r²SCAN predicts that double perovskite Ba$_{2}$MoO$_{6}$Zn has a volume per atom of 13.3 Å³ per atom. r²SCAN+rVV10 predicts that HgPSb (space group No. 5) has a volume per atom of 26.2 Å³ per atom. r²SCAN predicts that CoS$_{4}$Ti$_{2}$ (space group No. 12) has a volume per atom of 16.3 Å³ per atom. r²SCAN+rVV10 predicts that Hg$_{3}$S$_{2}$Te (space group No. 9) has a volume per atom of 28.4 Å³ per atom. r²SCAN predicts that olivine-type LiMgO$_{4}$P has a volume per atom of 10.0 Å³ per atom. In the lab, it shows a volume of 10.05 Å³/atom (diffraction). r²SCAN gives CaO$_{4}$Se (space group No. 62) a volume per atom of 15.4 Å³ per atom. r²SCAN predicts that Al$_{9}$Rh$_{2}$ (space group No. 14) has a volume per atom of 15.9 Å³ per atom. When it is measured, the volume is 16.11 Å³/atom (diffraction). r²SCAN predicts that N$_{3}$Sc$_{2}$Ti (space group No. 139) has a volume per atom of 10.7 Å³ per atom. r²SCAN gives N$_{8}$Y$_{5}$Zr$_{3}$ (space group No. 166) a volume per atom of 13.5 Å³ per atom. r²SCAN+rVV10 gives D019 WIr3 (space group P63/mmc) a volume per atom of 14.3 Å³ per atom. As measured, it has a volume of 14.35 Å³/atom (diffraction). r²SCAN gives B$_{2}$OsTb (space group No. 62) a volume per atom of 12.5 Å³ per atom. r²SCAN predicts that SnSi2O6 (space group C2/c) has a volume per atom of 12.1 Å³ per atom. r²SCAN gives LaAlSi2 (space group P-3m1) a volume per atom of 21.8 Å³ per atom. In the lab, it shows a volume of 21.80 Å³/atom (diffraction). r²SCAN predicts that As$_{12}$Co$_{4}$Na (space group No. 204) has a volume per atom of 16.6 Å³ per atom. r²SCAN gives HfTaRe (space group P4/nmm) a volume per atom of 18.0 Å³ per atom. r²SCAN+rVV10 gives Co$_{3}$Ga$_{2}$ (space group No. 123) a volume per atom of 11.5 Å³ per atom.